Calculated properties

According to HSE06 hybrid DFT, CdAs2 (space group I4122) ((110) plane strained biaxially by -4.5%, remaining dimensions unchanged) has an average nearest-neighbor distance of 2.483 Å, a shortest center-to-vertex distance in the As coordination polyhedron of 2.408 Å and a longest As–neighbour distance in the first coordination sphere of 2.648 Å. According to PET-MAD-S 1.6+D3(BJ) (machine-learned potential), HgZnSe2 (space group P-4m2) has a modulus of rigidity (Hill average) of 20.18 GPa, a modulus of elasticity (Hill average) of 54.06 GPa, a C11 of 87.16 GPa, a C12 of 30.63 GPa, a C13 of 48.62 GPa and a C33 of 76.32 GPa. At the r2SCAN meta-GGA level, Sc2HfO5 (space group Cmcm) shows a calculated lowest direct bandgap of 5.439 eV. At the r2SCAN meta-GGA level, W2AlNi (space group Pmm2) (lattice fixed to that of W2IrNi) shows an average nearest-neighbor distance of 2.586 Å and an average Al-site bond length (12 nearest neighbors) of 2.709 Å. At the r2SCAN meta-GGA level, BaPdGa (space group P-6m2) shows a cell length a of 4.401 Å, a lattice parameter c of 4.876 Å, a mass per unit volume of 6.364 g/cc and an average nearest-neighbor distance of 2.868 Å. According to DFT (PBEsol), GaBiS2 (space group P2/c) has a bulk modulus B of 73 GPa. At the MS-PBEl level, ZrCu2Ga (space group Fm-3m) shows a density of states N(E) averaged over approximately E_F ± 0.2 eV of 0.285 states/eV per atom and an average band velocity magnitude at E_F of 7.824 10⁵ m/s. At the DFT (PBEsol) level, Ga2BiAs (space group R3m) shows a mean atomic volume of 27.1 Å³ per atom. According to r²SCANh, Si3GeSn2 (space group I-4m2) (+3% biaxial strain in the (001) plane, other dimensions held) has a calculated band-gap energy of 0.56 eV. At the HSE03+SOC level, FrLuO2 (space group P63/mmc) (remark: without LO-TO splitting) shows a highest-frequency Γ mode without LO–TO splitting of 473 cm^-1. According to Stillinger-Weber (force field), Cd2Hg3Zn3Se8 (space group P3m1) has a modulus of rigidity (Hill average) of 24.66 GPa, a modulus of elasticity (Hill average) of 64.76 GPa, a C11 of 100.3 GPa, a C12 of 43.73 GPa, a C13 of 36.40 GPa and a C33 of 88.13 GPa. At the GFN1-xTB (tight binding) level, Ga6P2As3Sb (space group P-4m2) (remark: without LO-TO splitting) shows a highest-frequency Γ mode without LO–TO splitting of 320 cm^-1. At the HSE06 hybrid DFT level, Ca4ZnAl (space group P4/mmm) shows a density of states N(E) averaged over approximately E_F ± 0.2 eV of 0.635 states/eV per atom. At the r2SCAN meta-GGA level, LuScSe2 (space group P4/mmm) shows an E_f of -1.80 eV atom⁻¹. According to r2SCAN meta-GGA, MgCd2S2Se (space group Imm2) has a lowest q = 0 optical phonon frequency ν_opt (minus sign if imaginary) of 50.25 cm^-1. At the MACE-MPA-0+D3(BJ) (machine-learned potential) level, AlPTeSe3 (space group P1) (remark: without LO-TO splitting) shows a highest-frequency Γ mode without LO–TO splitting of 375 cm^-1. According to PET-OMAD-S (machine-learned potential), CuGaGe (space group F-43m) has a bulk modulus B of 85 GPa. At the SevenNet-0 (machine-learned potential) level, RuIr3 (space group P-6m2) shows an E_f of 0.01 eV atom⁻¹. According to r2SCAN meta-GGA, HgZnCdSe3 (space group Cc) (-2% uniaxial strain along [010]) has an E(ε) − E(0) of 1.802 meV atom⁻¹ and a uniaxial normal stress (compression negative) of -1.073 GPa. According to HSEsol, ZnHfO3 (space group R-3) has a calculated band-gap energy of 5.62 eV. At the DFT (PBEsol) level, Sr2AuP (space group R3m) shows a mean atomic volume of 30.4 Å³ per atom. At the HSE06 hybrid DFT level, V2Si (space group I4/mcm) (lattice fixed to that of Mo2Si) shows a lowest q = 0 optical phonon frequency ν_opt (minus sign if imaginary) of 92.85 cm^-1. According to DFT (PBEsol), cubic InN (P = 5 GPa) has a mean atomic volume of 14.9 Å³ per atom. In the lab, InN (P63mc) at ambient pressure shows a volume of 15.39 Å³/atom (diffraction). At the AM05 level, cubic perovskite CsCaBr3 (under uniaxial strain of +1% in the [001] direction, other dimensions fixed) shows an E(ε) − E(0) of 0.434 meV atom⁻¹ and a uniaxial normal stress (compression negative) of 0.402 GPa. At the r2SCAN meta-GGA level, CsKPdCl4 (space group Pmmm) (+3% biaxial strain in the (001) plane, other dimensions held) shows a calculated lowest direct bandgap of 1.931 eV. At the DFT (PBEsol) level, Zn2PdNi (space group P4/mmm) (remark: doubtful) shows a density of states N(E) averaged over approximately E_F ± 0.2 eV of 0.291 states/eV per atom and an average band velocity magnitude at E_F of 7.005 10⁵ m/s. According to SevenNet-l3i5+D3(BJ) (machine-learned potential), CuTaO3 (space group R-3c) has a C44 of 60.11 GPa, a ν_H of 0.388, a longitudinal sound speed in the polycrystalline material of 5.769 km s⁻¹, a transverse acoustic velocity v_T in polycrystalline form of 2.471 km s⁻¹ and a θ_D from elastic constants of 372.7 K. At the HSE06 hybrid DFT level, NbMn4Al (space group F-43m) shows a calculated band-gap energy of 0.00 eV. At the DFT (PBEsol) level, Cd4HgS4Te (space group Imm2) ((001) plane strained biaxially by +2%, remaining dimensions unchanged) shows a lowest q = 0 optical phonon frequency ν_opt (minus sign if imaginary) of 29.70 cm^-1. According to DFT (PBEsol), rutile SnO2 (space group P42/mnm) (+1.5% shear strain between [100] and [001]) has a calculated lowest direct bandgap of 0.835 eV. As measured, unstrained SnO2 (P42/mnm) has a band gap of 3.5 eV (approximate). According to r²SCAN+SOC, Ta2Ti2CN (space group P-3m1) has a density of states N(E) averaged over approximately E_F ± 0.2 eV of 0.591 states/eV per atom. According to r2SCAN meta-GGA, Ga5Al3P8 (space group R3m) has a lowest q = 0 optical phonon frequency ν_opt (minus sign if imaginary) of 43.87 cm^-1, a direction-averaged lattice contribution to the thermal conductivity at room temperature of 51.44 W m-1 K-1, a κ_L perpendicular to c at room temperature of 61.36 W m-1 K-1, a lattice thermal conductivity parallel to c (300 K) of 31.59 W m-1 K-1 and a directionally averaged lattice thermal conductivity at room temperature without isotope scattering of 53.64 W m-1 K-1.